Computed values

Formula, Symmetry, System, Theory, Remark, Highest phonon wavenumber at q = 0 (without LO–TO splitting) [cm-1], measured
Li3PS4, I-42m, +2% strain applied along the [110] axis, DFT-PBEsol, without LO-TO splitting, 528, -
rutile GeO2, P42/mnm, +1% biaxial strain in the (001) plane, DFT-PBEsol, without LO-TO splitting, 799, "unstrained GeO2 (rutile, P42/mnm): highest zone-centre phonon 870 cm⁻¹ (single crystal, B2g, Raman)"
rocksalt LaSb, Fm-3m, +0.5% equibiaxial strain in (001), revPBE+D3(BJ)-ATM, without LO-TO splitting, 131, -
LiMg7, P-6m2, +0.5% equibiaxial strain in (0001), DFT-PBEsol, without LO-TO splitting, 286, -
ordered InAs0.6Sb0.4, I-4m2, -, DFT-PBEsol, without LO-TO splitting, 209, -
ordered Hf0.5Ti0.5Cl4, P2, -, SevenNet-l3i5+D3(BJ) (machine-learned potential), without LO-TO splitting, 416, -
ordered AlAs0.5Sb0.5, R3m, +2.4% equibiaxial strain in (10-10), DFT-PBE, without LO-TO splitting, 325, -
alpha-LiH2N, -, -1.5% equibiaxial strain in (110), DFT (r2SCAN), without LO-TO splitting, 3515, "unstrained LiH2N (I-4): highest zone-centre phonon 3310 cm⁻¹ (powder, FT-IR transmission)"